Computed values

r²SCANh predicts that spinel Sn3N4 (r2SCAN-optimized structure) has a calculated smallest valence-to-conduction band separation at the same k-point of 1.57 eV. Experimentally, Sn3N4 (Fd-3m) has a band gap of 1.6 eV (powder, soft X-ray absorption and emission spectroscopy).
optB88-vdW predicts that InF3 (space group R-3c, no. 167) has a ΔHf of -2.63 eV/atom. Measurements on it find a formation enthalpy of -1189.9 kJ/mol (298 K).
r²SCAN+D3 gives cubic BaZrO3 an effective isotropic shear modulus μ of 103 GPa, an isotropic Young's modulus of 255 GPa, a Poisson's ratio (polycrystalline average) of 0.245, a second-order elastic constant C11 of 328 GPa, a second-order elastic constant C12 of 86.0 GPa and a second-order elastic constant C13 of 86.0 GPa. When it is measured, the shear modulus is 97.2 GPa (polycrystal, 96% dense, 298 K), the Young's modulus is 240.5 GPa (polycrystal, 96% dense, 298 K) and the Poisson's ratio is 0.237 (polycrystal, 96% dense, 298 K).
BEEF-vdW gives rock-salt CaSe (space group Fm-3m, no. 225) a unit-cell parameter a of 6.002 Å. In experiments on it, a = 5.91 Å (rocksalt).
vdW-DF2 gives Ti2AlN (space group P63/mmc) a compression modulus of 140 GPa. In the lab, it shows a bulk modulus of 169 GPa (powder, synchrotron X-ray diffraction in a diamond anvil cell to about 50 GPa).
DFT-LDA gives half-Heusler ZrNiSn (space group F-43m) a unit-cell parameter a of 6.015 Å. In experiments on it, a = 6.113 Å (high-resolution synchrotron powder diffraction).
r²SCAN0 gives CsYTe3O8 (space group R-3, no. 148) a calculated smallest valence-to-conduction band separation at the same k-point of 5.80 eV.
vdW-DF3-opt2 predicts that rock-salt HfC (space group Fm-3m, no. 225) has a unit-cell parameter a of 4.630 Å. As measured, it has a = 4.636 Å (X-ray diffraction).
revTPSS predicts that NaGe3P3 (space group Pmc21, no. 26) has a unit-cell parameter a of 3.616 Å, a unit-cell edge length b of 8.467 Å and a c-axis length of 10.357 Å. Experiment gives NaGe3P3 (Pmc21) a = 3.628, b = 8.407, c = 10.332 Å (93 K, diffraction, on the paper's own axes).
HSEsol gives scheelite LiYF4 a calculated electronic band gap of 10.32 eV. When LiYF4 (I41/a) is measured, the band gap is 10.48 eV.
r²SCAN+D4 gives CrB-type NbB (space group Cmcm, no. 63) an average volume per atom of 11.3 Å3/atom. In the lab, it shows a volume of 11.39 Å³/atom (diffraction).
B3LYP gives cryolite-type K3YF6 (space group P21/c, no. 14) a ΔHf of -3.62 eV/atom.